First-principles data

Formula & Space group & Case & Theory & Result & expt. \\
\hline
BaTiSi₃O₉ & #188 & - & DFT-PBE & lattice constant a 6.723 Å; lattice constant c 9.898 Å; density 3.544 g/cm³; mean distance to the nearest neighbour 1.740 Å & a = 6.64, c = 9.795 Å (benitoite), density 3.7 g/cm³ (benitoite, specific gravity of natural mineral) \\
CdZnO₂ & #160 & (0001) in-plane biaxial strain of -1% & DFT-PBE & lattice constant a 3.393 Å; lattice constant c 17.37 Å; density 6.033 g/cm³; mean distance to the nearest neighbour 2.043 Å; shortest distance from Cd to its first shell of neighbours 2.190 Å; longest distance from Cd to its first shell of neighbours 2.222 Å & - \\
Ga4TeSe2S & P3m1 & -1.5% biaxial strain in the (0001) plane & PBE+D3(BJ) & lattice constant a 3.762 Å; lattice constant c 16.03 Å; density 5.042 g/cm³; mean distance to the nearest neighbour 2.463 Å; shortest distance from S to its first shell of neighbours 2.403 Å; longest distance from S to its first shell of neighbours 2.403 Å & - \\
InSbSe₃ & #160 & (0001) in-plane biaxial strain of +1.5% & r²SCAN+D3(BJ) & lattice constant a 4.061 Å; lattice constant c 27.97 Å; density 5.905 g/cm³; mean distance to the nearest neighbour 2.770 Å; shortest distance from In to its first shell of neighbours 2.680 Å; longest distance from In to its first shell of neighbours 2.930 Å & unstrained InSbSe3 (α, orthorhombic): density 6.11 g/cm³ (calculated from lattice parameters) \\
Ni2GaBi & Pmn21 & +1.5% uniaxial strain along [001] & DFT-PBE & lattice constant a 4.032 Å; lattice constant b 6.191 Å; lattice constant c 5.249 Å; density 10.04 g/cm³; mean distance to the nearest neighbour 2.541 Å; shortest distance from Bi to its first shell of neighbours 2.765 Å & - \\
Zr₂Co₂In & #127 & - & DFT-PBEsol & lattice constant a 7.094 Å; lattice constant c 3.261 Å; density 8.400 g/cm³; mean distance to the nearest neighbour 2.630 Å; shortest distance from Zr to its first shell of neighbours 2.626 Å; longest distance from Zr to its first shell of neighbours 2.667 Å & a = 7.205, c = 3.316 Å (powder, X-ray diffraction) \\
Ti3Nb3C4 & P-3m1 & at 2.5 GPa & DFT (r2SCAN) & lattice constant a 3.090 Å; lattice constant c 15.31 Å; density 6.168 g/cm³; mean distance to the nearest neighbour 2.130 Å; shortest distance from Ti to its first shell of neighbours 2.072 Å; longest distance from Ti to its first shell of neighbours 2.202 Å & - \\
YScInN₃ & #44 & - & DFT-PBEsol & lattice constant a 3.310 Å; lattice constant b 4.694 Å; lattice constant c 9.823 Å; density 6.325 g/cm³; mean distance to the nearest neighbour 2.286 Å; shortest distance from N to its first shell of neighbours 2.245 Å & - \\
Na₆MnTe₄ & #186 & opposite spins on successive (0001) layers & DFT-PBEsol & lattice constant a 9.987 Å; lattice constant c 7.574 Å; density 3.570 g/cm³; mean distance to the nearest neighbour 2.910 Å & Na6MnTe4 (P63mc): a = 10.14, c = 7.748 Å (diffraction) \\
Co₂Ni₂GeSi₃ & #6 & - & DFT-PBE & lattice constant a 5.271 Å; lattice constant b 3.217 Å; lattice constant c 5.851 Å; density 6.565 g/cm³; mean distance to the nearest neighbour 2.296 Å; β of the conventional cell 90.07 ° & - \\
omega-phase Ti & - & pressure: 8 GPa & DFT-PBE & lattice constant a 4.478 Å; lattice constant c 2.775 Å; density 4.949 g/cm³; mean distance to the nearest neighbour 2.648 Å; shortest distance from Ti to its first shell of neighbours 2.585 Å; longest distance from Ti to its first shell of neighbours 2.934 Å & Ti (P63/mmc) at ambient pressure: density 4.5 g/cm³ (wire); Ti (ω, hexagonal, P6/mmm) at ambient pressure: a = 4.625, c = 2.813 Å (298 K) \\
Sc2In3AlN6 & Amm2 & +3% uniaxial strain along [010] & DFT-PBEsol & lattice constant a 4.497 Å; lattice constant b 4.689 Å; lattice constant c 13.31 Å; density 6.454 g/cm³; mean distance to the nearest neighbour 2.154 Å; shortest distance from In to its first shell of neighbours 2.211 Å & - \\
wurtzite ZnTe & P63mc & - & DFT-PBE & lattice constant a 4.360 Å; lattice constant c 7.172 Å; density 5.428 g/cm³; mean distance to the nearest neighbour 2.675 Å; shortest distance from Zn to another atom 2.675 Å & a = 4.31, c = 7.09 Å (hexagonal high-temperature form, high-temperature form, above 430 C); ZnTe (F-43m): density 5.72 g/cm³ \\
InGa₃P₃As & #8 & - & DFT-PBE & lattice constant a 13.28 Å; lattice constant b 4.009 Å; lattice constant c 6.973 Å; density 4.467 g/cm³; mean distance to the nearest neighbour 2.416 Å; β of the conventional cell 99.89 ° & - \\
Hf₂ZrTiS₈ & - & 2D form & DFT-PBE & lattice constant a 3.607 Å; lattice constant b 12.48 Å; mean distance to the nearest neighbour 2.510 Å; height between the outermost atoms 2.970 Å & - \\
Y₂ScNbO₇ & #8 & (010) in-plane biaxial strain of +2.4% & DFT-PBE & lattice constant a 6.993 Å; lattice constant b 9.291 Å; lattice constant c 5.630 Å; density 3.950 g/cm³; mean distance to the nearest neighbour 1.985 Å; shortest distance from O to its first shell of neighbours 1.834 Å & - \\